First-principles data

At the r2SCAN+rVV10 level, TlSe-type GaInTe2 (space group I4/mcm, tetragonal) shows a mean atomic volume of 29.8 Å³/atom.
At the HSE06, with the vacuum from r2SCAN+rVV10 level, hexagonal KAs4O6I(0001) surface (space group P6/mmm, hexagonal) shows a HSE06 ionisation potential (IP) for the lowest-energy facet of 6.52 eV and an electron affinity χ calculated with HSE06 of 2.88 eV.
At the r²SCAN level, tetragonal Ru2La2Ge2N (space group P-4m2, tetragonal) (non-spin-polarized) shows a mean atomic volume of 20.1 Å³/atom.
According to r²SCAN, NdNiSb (space group P63/mmc) has a mean atomic volume of 22.7 Å³/atom.
According to r²SCAN, monoclinic Na9N3Cl8 (space group C2/m, monoclinic) has a total magnetic moment per atom of 0.00 Bohr magnetons per atom.
At the r²SCAN level, LaCuIn (space group P-62m) shows a theoretical density of 7.46 g/cm3, a decomposition energy ΔEd (compound minus competing phases) of -7 meV per atom, a cohesive energy of 3.87 eV atom⁻¹ and a density of states at the Fermi level of 0.56 per eV per atom.
Experimentally, PdS2 (Pbca) has a formation enthalpy of -78 kJ/mol, or -0.27 eV per atom (give or take 0.044, at 298 K). According to r²SCAN, PdS2 (space group Pnnm) has a formation energy from the elements of -0.26 eV atom⁻¹.
At the r2SCAN+rVV10 level, tetragonal AlCuCl4 (space group I-4, tetragonal) shows a theoretical density of 2.76 g/cm3, a decomposition energy ΔEd (compound minus competing phases) of 7 meV per atom and a cohesive energy of 3.63 eV atom⁻¹.
According to HSE06+D3, monoclinic HgSeSO7 (space group Pc, monoclinic) has a calculated minimum direct band gap of 3.61 eV and a theoretical density of 4.93 g/cm3.
According to r²SCAN, Cs5GdO4 (space group Cmc21) has a calculated minimum direct band gap of 1.99 eV.
At the GGA-PBE level, cubic LiSe (space group Fm-3m, cubic) shows a total magnetic moment per atom of 0.00 Bohr magnetons per atom.
According to r2SCAN+rVV10, tetragonal Th2BiN2 (space group I4/mmm, tetragonal) has a formation energy from the elements of -1.75 eV atom⁻¹.